weberite Na2NiCrF7: calculated and measured properties

Volume
- calculated, r²SCAN: 12.21 Å³/atom
- calculated, PBEsol: 12.22 Å³/atom
- calculated, PET-OMat-S (machine-learned potential): 12.96 Å³/atom
- calculated, SevenNet-l3i5+D3(BJ) (machine-learned potential): 12.68 Å³/atom
- calculated, HSE06: 12.5 Å³/atom
- calculated, PBE+U: 12.96 Å³/atom
- calculated, r2SCAN+U: 12.3 Å³/atom
- lab: 12.37 Å³/atom (diffraction)

Curie-Weiss temperature
- calculated, r2SCAN+U: -26 K
- lab: -35 K (weberite type)